Computed values

With PBE, we obtain for Co3Fe (Pm-3m) a magnetization M of 1.8 μ_B/atom.
With PBEsol, we obtain for CsCl-type SmCd (Pm-3m) a magnetization M of 3.0 μ_B/atom. Measurements on it find a saturation moment per atom of 0.025 μB (polycrystal, 77 K, magnetization).
Calculations on hexagonal Ge1 Mn1 P1 V2 (P6_3/mmc, no. 194) with PBE yield a magnetization M of 0.0 μ_B/atom.
With HSE06, we obtain for rhombohedral magnesium nickel titanium oxide (MgNiTi2O6) (R3, no. 146) (+1% (0001) biaxial strain) a magnetization M of 0.2 μ_B/atom.
Calculations on hexagonal niobium chromium selenide (Nb3CrSe6) (P6_322, no. 182) with PBEsol yield a magnetization M of 0.3 μ_B/atom.
With LDA, we obtain for orthorhombic Br2 Mn1 O2 Ti1 (Pmm2, no. 25) (uniaxial [100] strain of +2%, laterally clamped) a magnetization M of 0.8 μ_B/atom.
With r2SCAN, we obtain for orthorhombic vanadium tantalum oxide (VTaO4) (Cmmm, no. 65) (+1% (100) biaxial strain) a magnetization M of 0.3 μ_B/atom.
Calculations on trigonal gadolinium oxyselenide (P-3m1, no. 164) (+0.75% strain applied along the [0001] axis) with PBE+U yield a magnetization M of 2.8 μ_B/atom.